GaPSSe3 in P1, under biaxial strain of +0.5% in the (001) plane by HISS → computed E_g^dir 3.379 eV
AuRb2H in R-3m, lattice fixed to that of Cs2AuH by WC → computed E_g^dir 2.166 eV
β-vanadia, [100] axis strained uniaxially by +2.4% by HSEsol → computed E_g^dir 3.235 eV [observed: unstrained V2O5 (Pmmn): smallest direct gap 2.3 eV (powder, diffuse reflectance)]
GaBaBO3F2 in P6_3/m by r²SCAN-L → computed E_g^dir 5.894 eV
Li2RbF3 in Immm by AM05 → computed E_g^dir 7.498 eV
GaInLi2Se4 in I-4, uniaxial [001] strain of +3%, laterally clamped by HSE06 → computed E_g^dir 2.775 eV
nickel(IV) oxide in R-3m by LDA → computed E_g^dir 1.153 eV
BeCdSe2 in I-42d by r²SCANh → computed E_g^dir 2.874 eV
CdSrO2 in P4/mmm by HSE12s (remark: doubtful) → computed E_g^dir 1.409 eV
AlInSc2N4 in Pm, [010] axis strained uniaxially by -1% by DSH → computed E_g^dir 3.533 eV
gallium orthoniobate in I-4, uniaxial [110] strain of +2%, laterally clamped by DD-RSH-CAM → computed E_g^dir 9.381 eV
SnTi2Sr3O9 in P-3m1, uniaxial [11-20] strain of -3.6%, laterally clamped by evGW@r²SCAN → computed E_g^dir 5.672 eV
In7PSb6 in I-4m2 by HSEsol → computed E_g^dir 0.200 eV
copper aluminum telluride in I-42d, at 1.5 GPa by HSE06 → computed E_g^dir 2.232 eV [observed: CuAlTe2 (I-42d) at ambient pressure: band gap 2.18 eV (single crystal, 80 K, absorption edge from transmission and reflection)]
InAgMg2Se4 in I-42m, at 3 GPa by r²SCAN+D4 → computed E_g^dir 1.854 eV
Mg3TaN3 in Cmcm, -2% biaxial strain in the (100) plane by LDA (remark: doubtful: the gap is so narrow that the bands may be crossed or inverted) → computed E_g^dir 0.027 eV
VLi2NaO4 in I-42m by HSE06 → computed E_g^dir 5.550 eV
GaCd2LiS4 in I-42m, under biaxial strain of +1.5% in the (001) plane by HSE06 → computed E_g^dir 3.067 eV, ΔE vs. the undeformed cell 1.518 meV per atom, average in-plane stress (σ_xx + σ_yy)/2 (tensile > 0) 0.702 GPa
LiK2OCl in P4/mmm by HSE12s → computed E_g^dir 4.122 eV
delafossite AgAlO2 in R-3m by HSE06 → computed E_g^dir 4.199 eV
ordered In0.8Al0.2N in Imm2, uniaxial [010] strain of +2.4%, laterally clamped by HSE06 → computed E_g^dir 0.949 eV, ΔE vs. the undeformed cell 7.045 meV per atom, uniaxial stress σ (positive in tension) 6.458 GPa
Ca2SeH2 in I4/mmm by r2SCAN → computed E_g^dir 2.708 eV
SnBaLi2Te2Se2 in Fmm2, lattice fixed to that of Li2SrSnTe2Se2 by N12-SX → computed E_g^dir 1.760 eV
ordered Al0.5Ga0.5N in R3m by M06-HF → computed E_g^dir 10.53 eV